DFT-HSE06 predicts that a (110)-oriented surface of tetragonal Zn2PAt (space group I-42d, no. 122) (8.5 Å film) has a calculated E_gap of 2.81 eV. DFT-HSE06 predicts that orthorhombic GaIn2Mg3 (space group Cmmm, no. 65) has a calculated E_gap of 0.00 eV. optB88-vdW gives Zn substituting for Au (9-fold site) in BaAu3Si (space group I4mm) (1 in 15) (remark: doubtful: it includes the strain energy of another functional's geometry) a ΔE_sub of 0.27 eV. DFT-r2SCAN gives the point defect Ga_Sn (next to 4 Ge) in monoclinic Si3Ge2Sn (space group Cm, no. 8) (1 in 6) a calculated HOMO-LUMO gap of 0.000 eV. WC gives a (100)-oriented surface of tetragonal Rh3Ru (space group I4/mmm, no. 139) (3.8 Å film) a calculated E_gap of 0.00 eV. HSE06+D3(BJ) gives monoclinic titanium trisulfide (space group P2_1/m, no. 11) a calculated largest Eg near the Fermi energy of 1.101 eV and a calculated HOMO-LUMO gap of 1.101 eV. When it is measured, the optical gap is 1.07 eV (at an unstated temperature, from the photocurrent's spectrum, on interconnected ribbons). PET-OMat-S (machine-learned potential) predicts that the neutral point defect V_Ni (site 1 of 3) in rhombohedral Ni9LaMg2 (space group R-3m, no. 166) (36-atom cell, from the pure elements) has a defect formation enthalpy ΔHf of 1.59 eV. r2SCAN+SOC predicts that the neutral point defect V_Mg (next to 1 Ga, 10 Mg and 1 Zn) in monoclinic GaZnMg6 (space group C2/m, no. 12) (32-atom cell) has an electronic density of states near the Fermi level (within about 0.4 eV) of 0.376 states/eV per atom. DFT-PBEsol gives the neutral point defect V_Rh in tetragonal RhRuLaAs2 (space group I-4m2, no. 119) (25-atom cell, from the pure elements) a defect formation enthalpy ΔHf of 0.83 eV. DFT-r2SCAN gives the neutral point defect V_N in rhombohedral Hf8C5N3 (space group R-3m, no. 166) (32-atom cell) an electronic density of states near the Fermi level (within about 0.4 eV) of 0.207 states/eV per atom. r2SCAN+D4 gives a neutral O interstitial in Ga5AlSb6 (space group Pmm2) (24-atom cell, from the pure elements) (remark: doubtful: it includes the strain energy of another functional's geometry) a defect formation enthalpy ΔHf of -2.32 eV. DFT-r2SCAN predicts that the point defect Si_Ga (next to 7 Ga, 6 Ni and 1 Sc) in orthorhombic Ga7Ni5Sc (space group Imm2, no. 44) (14.3% Si) (remark: doubtful: the average over energy may be far from the value at the Fermi level itself, and can even change the other way) has an electronic density of states near the Fermi level (within about 0.4 eV) of 0.433 states/eV per atom. DFT-r2SCAN predicts that the point defect Se_Sb in monoclinic SnCs2Sb2 (space group C2/c, no. 15) (1 in 12) has a net spin magnetisation per cell of 1 μ_B and a largest atomic spin magnetic moment of 0.135 μ_B. DFT-r2SCAN gives a (100)-oriented surface of tetragonal Cu8Si (space group I4/mmm, no. 139) (3.8 Å film) an average nearest-neighbour interatomic distance of 2.405 Å, a geometric slab thickness excluding atomic radii of 2.355 Å and a smallest interatomic separation of 2.354 Å. SevenNet-0 (machine-learned potential) predicts that orthorhombic potassium silver carbonate (space group Ibca, no. 73) has a heat of formation of -1.36 eV per atom. DFT-PBEsol predicts that a neutral Pd vacancy (10-fold site) in ScPd7As2 (space group I4/mmm) (30-atom cell, from the pure elements) has a defect formation enthalpy ΔHf of 0.77 eV.